First-principles data

Task: estimate the DFT-PBE result for cubic Cl6HfKRb (F-43m) (remark: doubtful: the cell and its end members may not have kept one structure).
Answer: Rb2HfCl6–K2HfCl6 mixing energy (Fm-3m endmembers as reference) 0.749 meV per atom

Task: estimate the DFT-PBE result for the (001) surface of Sr2CuO3 (Immm) (12.7 Å film) (remark: doubtful).
Answer: DOS near E_F (about ±0.2 eV) 0.118 states/eV per atom

Task: estimate the DFT-PBEsol result for cubic Al12Nb (001) (Im-3) (t_film = 7.6 Å).
Answer: E_vac − E_F 4.20 eV

Q: What does r2SCAN+rVV10 give for a 2D slab of monoclinic Mo3S4SeTe (Cm) (1L nanosheet) (remark: doubtful)?
A: The ionization potential (IP) is 5.52 eV.

Q: What does mBJ give for monoclinic C3CdMg2N6 (C2/m)?
A: The CBM effective mass is 1.10 m0.

Q: What does DFT-PBEsol give for Bi substituting for Zr in cubic BaZrO3 (Pm-3m) (1 in 8)?
A: The lattice parameter a is 4.209 Å, the avg. dopant–NN distance (6 neighbors) is 2.195 Å and the atomic volume change ΔΩ/Ω_0 is 1.362 %.

Task: estimate the EAM (force field) result for FePtNi2 (Pmmm).
Answer: softest optical mode frequency at q = 0 (negative if unstable) 71.19 cm-1

Q: What does PET-MAD-S 1.6 (machine-learned potential) give for B2 AgMg (Pm-3m)?
A: The v_L (polycrystal) is 4.117 km s⁻¹, the speed of sound (shear waves, polycrystal) is 2.168 km s⁻¹ and the elastic-constant Debye temperature T_D is 275.6 K.

Task: estimate the DFT-PBE result for the (001) surface of GeSi2 (C2/m) (11.5 Å film, hydrogen-capped).
Answer: centre-to-centre vertical distance between the film's highest and lowest atoms other than hydrogen 10.42 Å and minimum pair distance r_min (H atoms omitted) 2.366 Å

Task: estimate the DFT-PBE result for cubic Cd2MgPr (Fm-3m).
Answer: elastic-constant Debye temperature T_D 214.0 K

Task: estimate the DFT (LDA) result for hexagonal close-packed rhodium metal (0001) (t_film = 6.5 Å).
Answer: surface energy σ 2.75 J/m²

Q: What does DFT (LDA) give for tetragonal AlMn2Zn (110) (P4/mmm) (t_film = 5.7 Å)?
A: The E_vac − E_F is 4.19 eV.

Q: What does MACE-MPA-0+D3(BJ) (machine-learned potential) give for monoclinic ZnZrO3 (zinc zirconate) (C2/m)?
A: The cell volume per atom is 13.6 Å^3/atom.

Task: estimate the DFT-PBE result for the (001) surface of WMo (Imma) (9.0 Å film) (remark: doubtful).
Answer: DOS near E_F (about ±0.2 eV) 0.874 states/eV per atom

Q: What does PET-OMat-S (machine-learned potential) give for rhombohedral Na3S3SbSe (R3m)?
A: The maximum zone-centre vibrational frequency of the computational cell is 362.7 cm-1 and the Na3SbS4–Na3SbSe4 mixing energy (I-43m endmembers as reference) is -0.033 meV per atom.

Q: What does DFT-PBEsol give for monoclinic CN2Ti3 (010) (C2/c) (t_film = 13.5 Å)?
A: The E_vac − E_F is 3.70 eV.

Task: estimate the PBE+D3(BJ) result for a 2D slab of trigonal STeTi (P3m1) (3 ML).
Answer: DOS near E_F (about ±0.2 eV) 0.439 states/eV per atom

Q: What does WC give for the point defect V_N[0] (site 1 of 4) in orthorhombic AlInN6Sc4 (Cmmm) (vs. pure elements, 24 atoms/cell) (remark: doubtful: it includes the strain energy of another functional's geometry)?
A: The defect formation energy is 2.07 eV.

Q: What does DFT (LDA) give for a 2D slab of monoclinic NiO4Pt (C2/m) (1L nanosheet) (remark: doubtful: it includes the strain energy of another functional's geometry)?
A: The formation energy per atom is -0.82 eV/atom.

Task: estimate the r2SCAN+rVV10 result for a 2D slab of β-hafnium nitride bromide (R-3m) (3 ML).
Answer: ionization potential (IP) 6.41 eV

Q: What does DFT-PBE give for tetragonal CNb2Si (P4/mmm)?
A: The formation energy per atom is -0.01 eV/atom.

Q: What does revPBE+D3(BJ) give for the (11-20) surface of In2PSb (R3m) (6.7 Å film)?
A: The electron affinity χ is 4.27 eV.

Q: What does DFT-PBEsol give for NaMnH4 (Cmmm)?
A: The lattice parameter a is 6.451 Å, the b-axis lattice constant is 6.718 Å, the length of lattice vector c is 2.713 Å, the calculated density is 2.315 g cm⁻³, the mean NN distance is 1.735 Å and the closest atom–atom distance is 1.618 Å.

Task: estimate the DFT-PBE result for W substituting for As in Cu3AsSe4 (I-42m) (1 in 4).
Answer: lattice parameter a 5.650 Å, length of lattice vector c 11.15 Å, avg. dopant–NN distance (4 neighbors) 2.387 Å and atomic volume change ΔΩ/Ω_0 0.009 %

Q: What does PET-OMat-S (machine-learned potential) give for C54 titanium disilicide (Fddd)?
A: The cell volume per atom is 14.1 Å^3/atom.
Experimentally, it has a volume of 14.14 Å³/atom (diffraction).

Q: What does PBE+D3(BJ) give for monoclinic AlAs4Ga3 (010) (Cm) (t_film = 10.2 Å) (remark: doubtful: it includes the strain energy of another functional's geometry)?
A: The surface energy σ is 0.75 J/m².

Q: What does PET-OMat-S+D3(BJ) (machine-learned potential) give for a 2D slab of rhombohedral CdS2Sn (R3m) (1L nanosheet)?
A: The formation energy per atom is -0.32 eV/atom.

Q: What does MACE-MPA-0 (machine-learned potential) give for the point defect Cr_W in hexagonal Se4SnW (P-6m2) (substitution level 1/4) (remark: doubtful: it includes the strain energy of another functional's geometry)?
A: The ΔE_sub is 0.71 eV.

Q: What does PBEsol+D3(BJ) give for a neutral P vacancy (site 3 of 7) in Ga4Al4P7As (P3m1) (48-atom cell, from the pure elements) (remark: doubtful: it includes the strain energy of another functional's geometry)?
A: The defect formation energy is 3.51 eV.

Q: What does r2SCAN+D3(BJ) give for the point defect Li_i[0] in orthorhombic Al2BrClSe2 (Pmm2) ((001) biaxial strain ε = -1.2% (indexed on the ordered crystal's axes), 24 atoms per cell, elemental reference states) (remark: doubtful: it includes the strain energy of another functional's geometry)?
A: The defect formation energy is -0.32 eV.

Task: estimate the DFT-r2SCAN result for the point defect V_Cd[0] (site 2 of 2) in monoclinic Cd2MgO4Zn (Pm) (32 atoms/cell).
Answer: total spin magnetic moment of the cell 1.999 μB and largest on-site spin moment 0.286 μB

Task: estimate the DFT (LDA) result for the point defect P_Se in hexagonal Al2SeTe (P63mc) (substitution level 1/8) (remark: doubtful: the moment doesn't fit the electron count, so bands are partly filled on this k-mesh).
Answer: total spin magnetic moment of the cell 0.555 μB and largest on-site spin moment 0.046 μB